- MgIr2O6 (P42/mnm): N12 volume 10.4 Å³ per atom
- CaMg2S3 (C2/m): DFT (PBEsol) volume 19.0 Å³ per atom
- Ga2TeS (R3m), uniaxial [1-100] strain of -1%: HSE06+D3 volume 26.3 Å³ per atom
- Ge3Si3C2 (Pmm2), uniaxial [001] strain of -3.6%: CHGNet 0.3.0 (machine-learned potential) (remark: doubtful: it relaxed to a cell whose proportions differ from the given one's by over 8%) volume 15.7 Å³ per atom
- K4TlInCl6 (C2/m): DFT (PBEsol) volume 30.7 Å³ per atom
- tetragonal TiIr, uniaxial [001] strain of -1.6%: OFR2 volume 14.6 Å³ per atom [measured: unstrained TiIr (P4/mmm): volume 15.21 Å³/atom (diffraction)]
- PbSnZn2Te4 (P3m1): r2SCAN meta-GGA volume 36.1 Å³ per atom
- NbNi (Pmma), uniaxial [001] strain of -1.2%: PET-OMat-S (machine-learned potential) volume 14.3 Å³ per atom
- Sr3CoPtO6 (R-3c): PET-OMat-S (machine-learned potential) volume 14.0 Å³ per atom
- Fe2Ir (Cmcm): MACE-MPA-0 (machine-learned potential) (remark: not the ground state) volume 12.9 Å³ per atom
- RhAuCu4 (Pmmm): DFT (PBEsol) volume 12.9 Å³ per atom
- Sr2P2O2Se3 (C2/m): DFT (PBEsol) volume 20.8 Å³ per atom
- In2Zn2O5 (P-3m1): DFT-LDA volume 11.4 Å³ per atom
- Y2FePt3Si4 (P-4m2): HSE06 hybrid DFT volume 16.4 Å³ per atom
- Cd2Hg4Se3S3 (P1), -1% isotropic strain within the (010) plane: Stillinger-Weber (force field) volume 26.1 Å³ per atom
- BaCo6As2 (P4/mmm): DFT (PBEsol) volume 14.8 Å³ per atom
- WCl6 (R-3): HSE06+D3 volume 28.3 Å³ per atom [measured: volume 25.50 Å³/atom (diffraction)]
- C4H8I4Sn (P-421c), at 4.5 GPa: rVV10 volume 15.4 Å³ per atom [measured: C4H8I4Sn (P-421c) at ambient pressure: volume 19.25 Å³/atom (298 K, diffraction)]
- Laves phase RbBi2: MACE-MPA-0 (machine-learned potential) volume 38.1 Å³ per atom
- TaRhNi4 (F-43m), +1% isotropic strain within the (111) plane: r2SCAN meta-GGA volume 12.0 Å³ per atom
- In3GaAs2Sb2 (Pmm2): r2SCAN meta-GGA volume 30.2 Å³ per atom
- TiIrO4 (Pmmm): SevenNet-l3i5 (machine-learned potential) volume 10.9 Å³ per atom
- Na2AgTlF6 (R3), at 2.5 GPa: HSE06 hybrid DFT volume 14.6 Å³ per atom
- stannite Cu2CdGeSe4 (I-42m): DFT (PBEsol) volume 22.6 Å³ per atom
- AgRu (R-3m): vdW-DF2 volume 17.1 Å³ per atom
- Pd4ZnO8 (R-3m): DFT (PBEsol) volume 12.4 Å³ per atom
- Ba2LaRuO6 (R-3), +1% uniaxial strain along [0001]: HSE06 hybrid DFT volume 15.6 Å³ per atom [measured: unstrained Ba2LaRuO6 (P-1): volume 15.59 Å³/atom (diffraction)]
- BaSrYVO6 (I-4): PET-OMAD-S (machine-learned potential) volume 13.4 Å³ per atom
- Na3AsS4 (I-43m): DFT-LDA volume 20.3 Å³ per atom
- Ir4HgTl3 (P4/mmm): r2SCAN meta-GGA volume 17.7 Å³ per atom
- MnN (I4/mmm), +1% isotropic strain within the (001) plane: PET-OMat-S (machine-learned potential) volume 8.6 Å³ per atom
- Ta3Hg (Pm-3n): OFR2 volume 18.1 Å³ per atom